DFT results

* MgCd₂BeTe₄ (space group Pm): DD-RSH-CAM theoretical smallest direct gap 2.576 eV
* In₂Ga₂AsP₂Sb (space group P2), biaxial ε∥ = +1%, (100) plane: HSE theoretical smallest direct gap 0.517 eV
* InAl₂PAs₂ (space group P3m1), uniaxial [0001] strain of +1%: r²SCAN theoretical smallest direct gap 1.396 eV
* Pb₃SeTe₂ (space group Immm), biaxial ε∥ = +2%, (001) plane: HSE theoretical smallest direct gap 1.015 eV, energy relative to the unstrained cell 6.797 meV/atom, mean in-plane stress, positive in tension 1.606 GPa
* GaAl₃AsSb₃ (space group R3m): GGA-PBEsol theoretical smallest direct gap 0.194 eV
* Sc₂Se₃ (space group C2/m): GAM theoretical smallest direct gap 1.020 eV [experiment: Sc2Se3 (Fddd): band gap 2.13 eV]
* BaSrSeSO₈ (space group P3m1), biaxial ε∥ = +1%, (101̄0) plane: GGA-PBEsol theoretical smallest direct gap 4.064 eV
* Pb4ZnS2Te3 (space group R3m): HSE theoretical smallest direct gap 1.823 eV, hole mass (harmonic mean over directions) 1.111 m_e
* NaAlMo2O8 (space group P-3m1): HSE theoretical smallest direct gap 5.608 eV [experiment: NaAlMo2O8 (monoclinic, C2/c): optical gap 4.5 eV (ceramic, diffuse reflectance)]
* Au₂ZnSiS₄ (space group Pmn2₁): vdW-DF2 theoretical smallest direct gap 1.082 eV
* Ge5SiN8 (space group F-43m), +1.5% biaxial strain in the (111) plane: MN15-L theoretical smallest direct gap 2.499 eV
* Cs₃TaO₂S₂ (space group Imm2), P = 2 GPa: HSE theoretical smallest direct gap 4.442 eV
* stannite-type Cu₂ZnSnS₄, uniaxial [100] strain of -1.5%: HSE theoretical smallest direct gap 1.144 eV
* NiWF₆ (space group R3̄): HSE theoretical smallest direct gap 2.136 eV, largest spin moment on one atom 1.792 μB
* NaAgAl2S4 (space group I-4), +1% biaxial strain in the (001) plane: HSE theoretical smallest direct gap 3.783 eV, energy relative to the unstrained cell 0.640 meV/atom, mean in-plane stress, positive in tension 0.462 GPa
* GaHCl (space group I4/mmm): DD-r²SCANH theoretical smallest direct gap 5.158 eV
* Li2TiN2 (space group P-3m1): QSGW theoretical smallest direct gap 3.010 eV
* Na₂CaMgAs₂ (space group P4̄m2): HISS theoretical smallest direct gap 2.015 eV
* BaSr₂CaO₄ (space group Cmmm): B3LYP theoretical smallest direct gap 4.722 eV
* CaZn₂P₂ (space group P3̄m1), uniaxial [112̄0] strain of +1.5%: GLLB-SC theoretical smallest direct gap 1.447 eV
* MgCu₂GeTe₄ (space group I4̄2m), biaxial ε∥ = +1.5%, (001) plane: GGA-PBEsol (remark: doubtful: the gap is so narrow that the bands may be crossed or inverted) theoretical smallest direct gap 0.037 eV
* PbBiO₂Cl (space group Cmcm): HSE theoretical smallest direct gap 3.109 eV [experiment: optical gap 2.45 eV (at an unstated temperature, by diffuse reflectance, on a powder)]
* Ga2AlNP2 (space group I-4m2), +1.5% uniaxial strain along [001]: DFT-LDA theoretical smallest direct gap 0.499 eV
* Cd₂ZnSeTe₂ (space group I4̄m2), applied [001]–[100] shear of +3.6%: mTASK theoretical smallest direct gap 1.980 eV
* NaBaScWO₆ (space group F4̄3m): vdW-DF2 theoretical smallest direct gap 2.216 eV
* Pb₂ZnO₂Br₂ (space group C2/m), constrained to the Pb₂ZnO₂I₂ lattice: r²SCAN+rVV10 theoretical smallest direct gap 2.923 eV
* KF₂H (space group P6₃/mmc): GW (G0W0@PBE) theoretical smallest direct gap 11.08 eV
* AgCa₂GaSe₄ (space group I4̄2m): GGA-PBEsol theoretical smallest direct gap 1.526 eV
* Lu₂GeMoO₈ (space group I4̄): HSE theoretical smallest direct gap 4.078 eV
* SrZnAsH (space group P3m1): QSGW theoretical smallest direct gap 2.683 eV
* B₅N₂P₂As (space group R3m): HSEsol theoretical smallest direct gap 1.353 eV, hole mass (harmonic mean over directions) 0.313 m_e
* GeS₂ (space group Fdd2): HSE theoretical smallest direct gap 3.707 eV